Computed values

InGa7P8 (indium gallium phosphide) [R3m], sulfur-on-phosphorus substitution (site 3 of 8), site fraction 1/24 by r2SCAN+D3(BJ)-ATM+SOC → theoretical largest energy gap near the Fermi level 1.259 eV, theoretical gap between the highest occupied and lowest unoccupied levels 0.000 eV
Rb4MnBr6 (rubidium manganese bromide) [R-3c] by HISS → theoretical largest energy gap near the Fermi level 5.042 eV, theoretical gap between the highest occupied and lowest unoccupied levels 5.042 eV, largest on-site spin moment 4.722 μ_B
ZrSn2Se6 (zirconium tin selenide), 2D sheet by HSE06 hybrid DFT → theoretical largest energy gap near the Fermi level 1.091 eV, theoretical gap between the highest occupied and lowest unoccupied levels 1.091 eV
NaIn2GaI4 (sodium indium gallium iodide) [P2/m] by evGW@r2SCAN → theoretical largest energy gap near the Fermi level 2.378 eV, theoretical gap between the highest occupied and lowest unoccupied levels 2.378 eV
MgZn5S4Se2 [P3m1] by HSE06 hybrid DFT → theoretical largest energy gap near the Fermi level 2.800 eV, theoretical gap between the highest occupied and lowest unoccupied levels 2.800 eV
Sc2ZnO4 [Fd-3m], S substituting for O, 12.5% S by HSE06 hybrid DFT → theoretical largest energy gap near the Fermi level 3.524 eV, theoretical gap between the highest occupied and lowest unoccupied levels 3.524 eV
CdZnS2 (cadmium zinc sulfide) [Cm], neutral cadmium vacancy defect (site 1 of 2), simulation box of 32 atoms by r2SCAN meta-GGA (remark: doubtful: the moment doesn't fit the electron count, so bands are partly filled on this k-mesh) → theoretical largest energy gap near the Fermi level 1.911 eV, theoretical gap between the highest occupied and lowest unoccupied levels 0.000 eV
Ge3N4 (germanium(IV) nitride) [I41/amd], ruthenium-on-germanium substitution (6-fold site), site fraction 1/12 by r2SCAN+rVV10 → theoretical largest energy gap near the Fermi level 0.765 eV, theoretical gap between the highest occupied and lowest unoccupied levels 0.765 eV
In6GaP4As3 [Cm] by r2SCAN-L → theoretical largest energy gap near the Fermi level 0.295 eV, theoretical gap between the highest occupied and lowest unoccupied levels 0.295 eV
CdZn4Te5 (cadmium zinc telluride) [I-4], neutral tellurium vacancy defect (next to 1 Cd and 3 Zn), simulation box of 30 atoms by HSE06 hybrid DFT → theoretical largest energy gap near the Fermi level 2.082 eV, theoretical gap between the highest occupied and lowest unoccupied levels 2.082 eV
In2GaAl3Sb6 (indium gallium aluminum antimonide) [Pm] by DFT-LDA → theoretical largest energy gap near the Fermi level 0.249 eV, theoretical gap between the highest occupied and lowest unoccupied levels 0.249 eV
stannite CCdTS, sodium-on-tin substitution, site fraction 1/4 by HSE06 hybrid DFT → theoretical largest energy gap near the Fermi level 0.771 eV, theoretical gap between the highest occupied and lowest unoccupied levels 0.000 eV, largest on-site spin moment 0.094 μ_B; vs experimental value: undoped Cu2CdSnS4 (tetragonal, I-42m): band gap = 1.4 eV
PbSnSSe [Cm], phosphorus-on-sulfur substitution (site 1 of 2), site fraction 1/9 by optPBE-vdW → theoretical largest energy gap near the Fermi level 0.201 eV, theoretical gap between the highest occupied and lowest unoccupied levels 0.000 eV
K2P2O5F2 [C2/c], neutral potassium vacancy defect, simulation box of 44 atoms by r2SCAN meta-GGA → theoretical largest energy gap near the Fermi level 5.960 eV, theoretical gap between the highest occupied and lowest unoccupied levels 0.000 eV
FrCoBr3 [P63/mmc] by HSE06 hybrid DFT → theoretical largest energy gap near the Fermi level 2.679 eV, theoretical gap between the highest occupied and lowest unoccupied levels 2.679 eV, largest on-site spin moment 2.654 μ_B
Cu2ZnSiSSe3 [Cm] by DFT (PBEsol) → theoretical largest energy gap near the Fermi level 0.577 eV, theoretical gap between the highest occupied and lowest unoccupied levels 0.577 eV
Cs3K2AuAs2 [R-3m] by HSEsol+SOC → theoretical largest energy gap near the Fermi level 1.409 eV, theoretical gap between the highest occupied and lowest unoccupied levels 1.409 eV
KCu3Se2 [C2/m], Zn substituting for Cu (9-fold site), 1 in 18 by HSE06 hybrid DFT → theoretical largest energy gap near the Fermi level 0.707 eV, theoretical gap between the highest occupied and lowest unoccupied levels 0.000 eV
trigonal silver fulminate (AgNCO) [R-3], P substituting for O, 1 in 6 by HSE06 hybrid DFT → theoretical largest energy gap near the Fermi level 1.841 eV, theoretical gap between the highest occupied and lowest unoccupied levels 0.000 eV
NaAlF4 [P21/m], Zn substituting for Al, 1 in 4 by PBEsol+D3(BJ) → theoretical largest energy gap near the Fermi level 6.538 eV, theoretical gap between the highest occupied and lowest unoccupied levels 0.017 eV
ilmenite NiTiO3 [R-3], Si substituting for Ni, 1 in 8 by DFT (PBEsol) (remark: not the ground state) → theoretical largest energy gap near the Fermi level 0.619 eV, theoretical gap between the highest occupied and lowest unoccupied levels 0.000 eV
Zn2PN3 [Cmc21], Se substituting for N (next to 1 P), 1 in 18 by MS-B86bl → theoretical largest energy gap near the Fermi level 1.212 eV, theoretical gap between the highest occupied and lowest unoccupied levels 0.212 eV; vs experimental value: undoped Zn2PN3 (Cmc21): band gap = 4.2 eV (powder, N K-edge X-ray emission and absorption spectroscopy)
Cd5HgSe4Te2 [Cm], neutral selenium vacancy defect (site 4 of 4), simulation box of 36 atoms by DFT (PBEsol) → theoretical largest energy gap near the Fermi level 0.588 eV, theoretical gap between the highest occupied and lowest unoccupied levels 0.588 eV
CuHg2InS4 (copper mercury indium sulfide) [Pmn21], nickel-on-copper substitution, site fraction 1/4 by HSE06 hybrid DFT → theoretical largest energy gap near the Fermi level 0.371 eV, theoretical gap between the highest occupied and lowest unoccupied levels 0.371 eV, net spin magnetic moment per cell 1 μ_B, largest on-site spin moment 0.931 μ_B
SnSi5C6 [Pmm2], neutral C-on-Sn antisite, 72-atom cell by HSE06 hybrid DFT → theoretical largest energy gap near the Fermi level 1.921 eV, theoretical gap between the highest occupied and lowest unoccupied levels 1.921 eV
Pb3SnSSe3 [Amm2] by HSE06 hybrid DFT → theoretical largest energy gap near the Fermi level 0.424 eV, theoretical gap between the highest occupied and lowest unoccupied levels 0.424 eV
In2Sb4Se4Te5, Ge substituting for Sb (site 3 of 4) in a sheet, 25% Ge by HSE06 hybrid DFT → theoretical largest energy gap near the Fermi level 0.624 eV, theoretical gap between the highest occupied and lowest unoccupied levels 0.000 eV
GaBAs2 [I-42d], silicon-on-gallium substitution, site fraction 1/16 by HSE06 hybrid DFT → theoretical largest energy gap near the Fermi level 1.269 eV, theoretical gap between the highest occupied and lowest unoccupied levels 0.000 eV
GaAl2Sb3 (gallium aluminum antimonide) [P2], tin-on-aluminum substitution (site 1 of 3), site fraction 1/8 by DFT-LDA → theoretical largest energy gap near the Fermi level 0.324 eV, theoretical gap between the highest occupied and lowest unoccupied levels 0.000 eV
beta-arsenic(III) telluride, phosphorus-on-tellurium substitution (6-fold site), site fraction 1/21 by vdW-DF-cx → theoretical largest energy gap near the Fermi level 0.296 eV, theoretical gap between the highest occupied and lowest unoccupied levels 0.000 eV; vs experimental value: undoped As2Te3 (monoclinic, C2/m): band gap = 1.0 eV (0 K)
Ga3Al2P3Sb2 [Cm], Ge substituting for P (site 2 of 2), 1 in 9 by DFT (PBEsol) → theoretical largest energy gap near the Fermi level 0.489 eV, theoretical gap between the highest occupied and lowest unoccupied levels 0.000 eV
AgAlS2 [P3m1] by evGW@r2SCAN → theoretical largest energy gap near the Fermi level 3.155 eV, theoretical gap between the highest occupied and lowest unoccupied levels 3.155 eV; vs experimental value: AgAlS2 (I-42d): band gap = 3.13 eV (single crystal, room-temperature gap)